When GaInPSb (R3m) is calculated with DFT (PBEsol) (remark: without LO-TO splitting), the highest zone-center phonon is 330 cm⁻¹.
We ran PET-OMat-S (machine-learned potential) on N₈Si₃Zr₃ (P-6) (remark: without LO-TO splitting) and found that its highest zone-center phonon is 922 cm⁻¹.
We ran DFT (PBE) on HfSeSi (P4/nmm) (+2% biaxial strain in the (001) plane) (remark: without LO-TO splitting) and found that its highest zone-center phonon is 328 cm⁻¹.
When AlGaSb₂ (P-4m2) is calculated with DFT (PBE) (remark: without LO-TO splitting), the highest zone-center phonon is 315 cm⁻¹.
We ran MACE-MPA-0 (machine-learned potential) on CoCuMo₂ (P3m1) (remark: without LO-TO splitting) and found that its highest zone-center phonon is 195 cm⁻¹.
When tetragonal BaO₃Ti (P4mm) (at 8 GPa) is calculated with DFT (PBEsol) (remark: doubtful; without LO-TO splitting), the highest zone-center phonon is 506 cm⁻¹. Experiment gives BaO3Ti (P4mm) at ambient pressure a highest zone-centre phonon of 515 cm⁻¹ (single crystal, Raman).
When tausonite (O₃SrTi) (-2% biaxial strain in the (111) plane) is calculated with PET-OMAD-S (machine-learned potential) (remark: without LO-TO splitting), the highest zone-center phonon is 570 cm⁻¹. When unstrained O3SrTi (cubic perovskite, Pm-3m) is measured, the highest zone-centre phonon is 544 cm⁻¹ (single crystal, 300 K, infrared ellipsometry).
When Al₄Ni₃ (C2/m) is calculated with SevenNet-l3i5 (machine-learned potential) (remark: without LO-TO splitting), the highest zone-center phonon is 404 cm⁻¹.
We ran DFT (PBEsol) on AsGaLuP (Pmm2) (-1.6% biaxial strain in the (010) plane) (remark: without LO-TO splitting) and found that its highest zone-center phonon is 317 cm⁻¹.
When HfO₈Si₂Sn (I-4m2) is calculated with MACE-MPA-0 (machine-learned potential) (remark: without LO-TO splitting), the highest zone-center phonon is 963 cm⁻¹.
When MgSe₂Sn (R-3m) is calculated with DFT (PBE) (remark: without LO-TO splitting), the highest zone-center phonon is 224 cm⁻¹.
We ran DFT (PBEsol) on CaAl2Si2 (P-3m1) (+1% biaxial strain in the (0001) plane) (remark: without LO-TO splitting) and found that its highest zone-center phonon is 378 cm⁻¹.
We ran DFT (PBE) on AlAsGaSb (P3m1) (-1.5% biaxial strain in the (0001) plane) (remark: without LO-TO splitting) and found that its highest zone-center phonon is 350 cm⁻¹.
We ran DFT (PBE) on CuAu-ordered AlGaN₂ (-3% uniaxial strain along [001]) (remark: without LO-TO splitting) and found that its highest zone-center phonon is 667 cm⁻¹.
We ran DFT (PBEsol) on rock-salt BrLi (remark: without LO-TO splitting) and found that its highest zone-center phonon is 180 cm⁻¹. Measurements on BrLi (Fm-3m) find a highest zone-centre phonon of 170 cm⁻¹ (film, far-infrared transmission).
We ran SevenNet-0 (machine-learned potential) on Fe₃PtSeTe₃ (P3m1) (remark: without LO-TO splitting) and found that its highest zone-center phonon is 203 cm⁻¹.